* TlMn4Ni3O12 (space group Im-3): r2SCAN magnetic moment per atom 0.95 μB/atom
* H2MnO2 (space group C2/m), +2% uniaxial strain along [100]: LDA magnetic moment per atom 0.00 μB/atom
* Fe3Co2Cu7 (space group P-4m2): PBEsol magnetic moment per atom 0.95 μB/atom
* MnPt5Ni6 (space group P4/mmm), +1% biaxial strain in the (001) plane: PBEsol magnetic moment per atom 0.72 μB/atom
* Gd2CuO4 (space group I4/mmm): WC magnetic moment per atom 2.00 μB/atom
* FeB (space group Pnma): PBEsol magnetic moment per atom 0.56 μB/atom [measured: saturation moment per atom = 0.55 μB (beta-FeB type, 4 K, magnetometry)]
* Sr2CuWO6 (space group I4/m): BLYP (remark: doubtful: the run may have ended in a false, metastable or unconverged electronic or spin state) magnetic moment per atom 0.00 μB/atom
* Ce2YLuO6 (space group Pm): r2SCAN magnetic moment per atom 0.20 μB/atom
* MnFePtPd (space group Pmmm): PBEsol (remark: not the ground state) magnetic moment per atom 1.81 μB/atom
* NiO (space group P4/nmm), on the lattice of SnO: LDA magnetic moment per atom 0.53 μB/atom
* NaLuCo6O8 (space group R-3): r2SCAN magnetic moment per atom 0.00 μB/atom
* Sr5V4O15 (space group P-3m1): r2SCAN magnetic moment per atom 0.00 μB/atom